2H β-GaSe: calculated and measured properties

Direct gap
- calculated, HSE06@PBE: 1.59 eV
- calculated, DFT (PBE): 0.81 eV
- calculated, LDA+SOC: 0.72 eV
- calculated, r2SCAN+rVV10: 1.46 eV
- calculated, rVV10: 0.37 eV
- calculated, TASK: 2.25 eV
- calculated, GW (G0W0 from PBE): 1.79 eV
- calculated, DFT-LDA: 0.75 eV
- calculated, rSCAN: 1.31 eV
- calculated, r2SCAN meta-GGA: 1.36 eV
- calculated, PBE+D4: 0.85 eV
- calculated, HSE06 hybrid DFT: 1.76 eV
- calculated, GW (G0W0 from r2SCAN): 2.21 eV
- calculated, GW (G0W0 from PBEsol): 1.73 eV
- measured: 1.97 eV (smallest direct gap, powder, diffuse reflectance)

Density
- calculated, PBE+D3(BJ): 5.032 g/cm³
- calculated, vdW-DF-cx: 5.06 g/cm³
- calculated, HSE06 hybrid DFT: 4.51 g/cm³
- calculated, DFT (PBE): 4.3 g/cm³
- calculated, vdW-DF3-opt2: 4.96 g/cm³
- calculated, optB88-vdW: 4.84 g/cm³
- calculated, r2SCAN+rVV10: 5.02 g/cm³
- calculated, r2SCAN+D3(BJ): 5.038 g/cm³
- calculated, rev-vdW-DF2: 4.91 g/cm³
- calculated, r2SCAN meta-GGA: 4.8 g/cm³
- calculated, optB86b-vdW: 4.94 g/cm³
- calculated, r2SCAN+D4: 5 g/cm³
- calculated, HSE06+D3: 5.21 g/cm³
- measured: 5.03 g/cm³ (hexagonal)

Lattice constant a
- calculated, r2SCAN+rVV10: 3.755 Å
- calculated, PBE+D3(BJ): 3.771 Å
- calculated, r2SCAN+D3(BJ): 3.754 Å
- calculated, HSE06+D3: 3.761 Å
- calculated, rVV10: 3.842 Å
- calculated, rev-vdW-DF2: 3.789 Å
- measured: 3.742 Å (β (GaS type), β assignment uncertain)
- measured: 3.75 Å (β)
- measured: 3.755 Å (hexagonal)

Static dielectric constant
- calculated, r2SCAN and r2SCAN+rVV10: 8.86
- calculated, r2SCAN+rVV10: 8.9
- measured: 6.18 (hexagonal, along c)